Bi$_2$Si$_2$O$_7$ (space group P$\bar{1}$) by r2SCAN -> calculated band gap 3.74 eV
Tc$_3$Ni (space group P6$_3$/mmc) by r2SCAN -> bulk modulus K 307 GPa
YAcPdSe$_2$S (space group Cmcm) by r2SCAN -> enthalpy of formation -1.97 eV per atom
Y$_3$Ni$_2$PtAl$_3$ (space group P$\bar{6}$2m) by r2SCAN -> enthalpy of formation -0.77 eV per atom
CuHgSCl (space group Pmma) by DD-r2SCANH with spin-orbit coupling -> calculated band gap 2.49 eV; vs expt.: CuHgSCl (orthorhombic): band gap = 1.52 eV (298 K)
Na$_2$LiVO$_4$ (space group I$\bar{4}$2m) by r2SCAN+D3 -> density 2.70 g/cm^3, formation energy with respect to competing phases 56 meV per atom
CsAuO (space group Cmcm) by r2SCAN -> volume per atom 30.7 Å³ per atom; vs expt.: CsAuO (I4/mmm): volume = 26.54 Å³/atom (diffraction)
VFe$_2$Co (space group Fm$\bar{3}$m) by r2SCAN -> density 7.62 g/cm^3, cohesion energy 4.81 eV per atom, D(E$_F$) 0.611 per eV per atom
KAu$_3$S$_2$ (space group P2$_1$3) by HSEsol -> calculated E$_g$^dir 3.62 eV, density 6.00 g/cm^3, formation energy with respect to competing phases 11 meV per atom
MnSn2Te2I2 (space group R-3m) by r2SCAN+rVV10 -> density 5.75 g/cm^3, cohesion energy 3.04 eV per atom
Lu$_6$Ta$_3$N$_7$ (space group R$\bar{3}$m), spin polarisation off by r2SCAN -> volume per atom 13.7 Å³ per atom
Mo3S4Br4 (space group R3m) by r2SCAN+D4 -> magnetic moment per atom 0.00 μ_B/atom